formula  symmetry  system  method  remark  result  measured
Sr2Ag2PAs  P-6m2  at 3 GPa  GGA-PBEsol  without LO-TO splitting  highest phonon wavenumber at q = 0 (without LO–TO splitting) 248 1/cm  -
KGeAs  R3m  -  r²SCAN  -  D_calc 3.781 g/cm3; avg. NN distance rNN 2.815 Å; unit-cell edge length a 3.876 Å; cell length c 18.90 Å; average As-site bond length (3 nearest neighbors) 2.542 Å  -
NiRh2Mo3  P-6m2  -  DFT-LDA  -  atomic volume 13.6 Å³ per atom  -
YRu2Zn2C  P4/mmm  -  optPBE-vdW  -  atomic volume 15.4 Å³ per atom  -
HgPb2O2I2  C2/m  -  DFT-LDA  -  atomic volume 24.2 Å³ per atom  -
Ti2ZrHfN2  Pm  -  HSE  -  calculated band gap 0.00 eV  -
Zr2Hf  P6/mmm  -  DFT-LDA  -  ρλ figure of merit for basal-plane transport 13.32 10⁻¹⁶ Ω m²; c-axis resistivity–mean free path product 13.00 10⁻¹⁶ Ω m²  -
Ge2SO3  P21  -  GGA-PBEsol  -  direction-averaged hole mass mh (harmonic mean) 2.971 m_e; Hill shear modulus 20.84 GPa; E_VRH 47.79 GPa; highest zone-center phonon frequency of the computed cell 877.4 1/cm; ΔE_mix vs. P41212 GeO2 and P41212 GeS2 33.03 meV per atom; Hill-averaged Poisson ratio 0.146  -
L12 Pd3Ti  -  (001) biaxial strain, ε = +2%  revTPSS  -  DOS within ~0.2 eV of EF 0.536 states/eV per atom; average Fermi velocity 2.125 10⁵ m/s; strain-induced change in total energy 8.903 meV per atom; average of the two in-plane principal stresses (tension taken as positive) 5.104 GPa  -
InAg5  P4/mmm  -  OFR2  -  E_f 0.01 eV/atom  -
TaNbRh2Pt2Zn2  C222  -  SevenNet-l3i5 (machine-learned potential)  -  lowest zone-center optical phonon frequency (negative if imaginary) 51.73 1/cm  -
B3N2P  I-4m2  at 20 GPa  GGA-PBEsol  -  atomic volume 7.1 Å³ per atom  -
L12 YAl3  -  -  GGA-PBEsol  without LO-TO splitting  highest phonon wavenumber at q = 0 (without LO–TO splitting) 298 1/cm  -
FePtNi10  C2/m  -0.8% uniaxial strain along [010]  HSE  -  total magnetic moment per atom 1.05 μ_B/atom  -
Al5GaP5Sb  P3m1  -  HSE  -  calculated band gap 0.53 eV  -
CaPtSiGe2  I4mm  +2.4% biaxial strain in the (110) plane  r²SCAN  -  atomic volume 19.4 Å³ per atom  -
Ag2CdSnS4  Pm  +3% uniaxial strain along [100]  r²SCAN  -  longest S–X distance (X = first-shell neighbor) 2.744 Å; average lateral strain -1.113 %  -
Ti5W  R32  -  EAM (force field)  -  elastic stiffness constant C44 39.32 GPa; Hill-averaged Poisson ratio 0.347; longitudinal sound speed in the polycrystalline material 5.185 km s⁻¹; isotropic aggregate VS 2.510 km s⁻¹; ΘD (elastic) 322.0 K  -
Tl2Ba2O5  Ima2  (001) biaxial strain, ε = +2.4%  N12  without LO-TO splitting  highest phonon wavenumber at q = 0 (without LO–TO splitting) 527 1/cm  -
Ga3Al2P4Bi  R3m  -  GFN1-xTB (tight binding)  -  atomic volume 24.5 Å³ per atom  -
La6Te4SO  C2/m  -  GGA-PBEsol  -  atomic volume 28.1 Å³ per atom  -
Pb2ZnMgAs4  I-4  -  r²SCAN  -  lowest zone-center optical phonon frequency (negative if imaginary) 48.81 1/cm  -
PtNaPS4  I4/mcm  under an applied pressure of 1.5 GPa  GGA-PBEsol  without LO-TO splitting  highest phonon wavenumber at q = 0 (without LO–TO splitting) 572 1/cm  -
MoTiGe4  F222  -  DFT-LDA  -  DOS within ~0.2 eV of EF 0.519 states/eV per atom  -
Ru2MnV  P4/mmm  -  MACE-MPA-0 (machine-learned potential)  -  Hill shear modulus 94.21 GPa; E_VRH 247.6 GPa; elastic stiffness constant C11 354.8 GPa; elastic stiffness constant C12 110.8 GPa; elastic stiffness constant C13 189.7 GPa; elastic stiffness constant C33 311.2 GPa  -
Sn2Ge2SSe3  Pm  (001) biaxial strain, ε = +2%  HSE  -  calculated min. direct gap 1.565 eV  -
hexagonal perovskite Ta4Ba5O15  -  -  GGA-PBEsol  -  atomic volume 14.1 Å³ per atom  volume 14.29 Å³/atom (298 K, diffraction)
Sc5AgS8  F-43m  -  r²SCAN  -  E_f -1.98 eV/atom  -
Cu3Au-type SnPd3  -  -  PET-MAD-S 1.6 (machine-learned potential)  without LO-TO splitting  highest phonon wavenumber at q = 0 (without LO–TO splitting) 189 1/cm  -
Sn4Cu  Ccce  uniaxially strained by -2% along [010]  vdW-DF3-opt1  -  DOS within ~0.2 eV of EF 0.456 states/eV per atom  -
ordered Sr0.75Ca0.25O2  P2  -  GGA-PBEsol  -  electron band mass 1.06 m_e  -
SrLa2ZrO6  R-3  -  PBEsol0  -  calculated band gap 6.10 eV  -